| crystal | space group | system | observed | theory | volume per atom [A^3/atom] |
|---|---|---|---|---|---|
| orthorhombic Ir2NbSb2Y | Pmn2_1, #31 | - | - | DFT (PBEsol) | 21 |
| trigonal Nb3Si2Sn2Ti | P-3m1, #164 | P-3m1-type order, 5% pairs of dissimilar atoms | - | MACE-MPA-0 (machine-learned potential) | 19 |
| rhombohedral BiGe3ScTe6 | R3m, #160 | under 4 GPa | - | r²SCAN+rVV10 | 27 |
| tetragonal AlAuO6Ti2 | P4/mmm, #123 | under 12 GPa | - | hybrid DFT (HSE06) | 10 |
| rhombohedral ordered Hg0.6Zn0.4S | R3m, #160 | biaxially strained by -1% in the (11-20) plane | - | hybrid DFT (HSE06) | 23 |
| Hf3PdNi2 | P4/mmm | - | - | vdW-DF3-opt1 | 16 |
| monoclinic HfN3Zr2 | P2_1/m, #11 | - | - | DFT (r2SCAN) | 12 |
| tetragonal Al4Co5NiTi2 | I4/mmm, #139 | - | - | DFT (r2SCAN) | 12 |
| cubic ordered Sr3Al0.5In0.5O | Fm-3m, #225 | biaxially strained by +0.75% in the (001) plane | - | PET-MAD-S 1.6 (machine-learned potential) | 28 |
| cubic CCd2Ti6 | Fm-3m, #225 | - | - | MACE-MPA-0 (machine-learned potential) | 16 |
| 4H-Si | P63/mmc | - | Si (Fd-3m): volume = 20.02 Å³/atom (300 K, diffraction) | DFT (PBEsol) | 20 |
| FeCu12In3 | P4/mmm | - | - | SevenNet-l3i5 (machine-learned potential) | 14 |